Computed values

## TlNiGaF6 (P312)
r2SCAN+rVV10 results
max. atomic spin moment m_s: 1.760 μB

## CsScMnBr6 (P312), (11-20) surface, d_slab = 13.6 Å
PBEsol results
max. atomic spin moment m_s: 4.460 μB

## CoNi (Pnma), (001) surface, d_slab = 9.9 Å
HSE06 results
max. atomic spin moment m_s: 2.302 μB

## wolframite-type nickel(II) molybdate
mBEEF results
remark: not the ground state
max. atomic spin moment m_s: 1.643 μB
experiment: NiMoO4 (C2/m): ordered moment 1.62 μB (for Ni, 1.5 K, neutron powder diffraction)

## Mg12W6O29N (Cm)
r²SCAN results
max. atomic spin moment m_s: 0.627 μB

## Bi2InFeO6 (R3)
WC results
max. atomic spin moment m_s: 3.935 μB

## CaFeSbO5 (C2/c)
r2SCAN+rVV10 results
max. atomic spin moment m_s: 3.831 μB

## Rb2CdF2Cl2, (100)-oriented film, slab thickness of about 9 Å, indexed in the ordered cell, Cd atoms nearest the surface replaced with Cu
r²SCAN results
max. atomic spin moment m_s: 0.680 μB

## MnTiF6 (Fm-3m), (001) surface, 7.9 Å film
HISS results
max. atomic spin moment m_s: 4.403 μB

## Rb2AcLaS4 (P2/m), As atom occupying a S lattice site (next to 2 Ac, 1 La and 3 Rb), substituted fraction x = 1/16
r²SCAN results
remark: doubtful
max. atomic spin moment m_s: 0.604 μB

## Mg5NiO6 (C2/m)
r2SCAN+rVV10 results
max. atomic spin moment m_s: 1.643 μB

## CeSI (cerium iodosulfide) (Pbca)
PBEsol results
max. atomic spin moment m_s: 0.914 μB

## Ba2CoB2O6 (C2/m)
HSE06 results
remark: not the ground state
max. atomic spin moment m_s: 2.721 μB

## K2NiCl5 (I4mm)
LDA results
max. atomic spin moment m_s: 0.598 μB

## MnB2GeO6 (R-3)
PBEsol results
max. atomic spin moment m_s: 4.361 μB

## NiTaO4 (I41md)
HISS results
max. atomic spin moment m_s: 1.061 μB

## TaWV2S8 (Pmm2), Sb atom occupying a vanadium lattice site (site 1 of 2), substituted fraction x = 1/4
HSE06 results
max. atomic spin moment m_s: 1.544 μB

## KRhF6 (R-3)
HSE12s results
max. atomic spin moment m_s: 1.294 μB

## Cr2InS4 (I41/amd)
HSE06 results
max. atomic spin moment m_s: 3.129 μB

## YNiO3 (Pnma), (001) surface, 5.1 Å film
HSE06 results
max. atomic spin moment m_s: 0.930 μB

## Sr3HfGe2O9 (P-3m1), Ga atom occupying a Ge lattice site, substituted fraction x = 1/6
r2SCAN+D3(BJ)-ATM results
max. atomic spin moment m_s: 0.060 μB

## KOsF6 (R-3)
PBEsol results
max. atomic spin moment m_s: 2.168 μB

## NpOS (P4/nmm)
TM results
max. atomic spin moment m_s: 3.116 μB

## InGa5Al2As8 (R3m), neutral As vacancy (site 5 of 8), 48-atom cell
r²SCAN results
max. atomic spin moment m_s: 0.148 μB

## Na2MnSiSe4 (P-4)
PBEsol+SOC results
max. atomic spin moment m_s: 4.192 μB
max. abs. orbital moment on a single atom: 0.014 μB

## RbMgMnCl6 (C2), (100) surface, d_slab = 6.5 Å
PBEsol results
max. atomic spin moment m_s: 3.453 μB

## trirutile Ta2VO6
PBEsol results
remark: not the ground state; doubtful: the moment doesn't fit the electron count, so bands are partly filled on this k-mesh
max. atomic spin moment m_s: 2.186 μB

## InMnGaF6 (P312), (11-20) surface, d_slab = 8.1 Å
r²SCAN results
max. atomic spin moment m_s: 4.416 μB

## RbMnVBr6 (P312), (11-20) surface, d_slab = 6.7 Å
vdW-DF-cx results
max. atomic spin moment m_s: 4.595 μB

## Fe2P2O7 (C2/m), (010) surface, 4.0 Å film
optPBE-vdW results
max. atomic spin moment m_s: 3.500 μB

## MgNi2SbO6 (R3)
HISS results
max. atomic spin moment m_s: 1.611 μB

## K2TiF5 (Immm), (100) surface, d_slab = 9.9 Å
HSE06 results
max. atomic spin moment m_s: 0.782 μB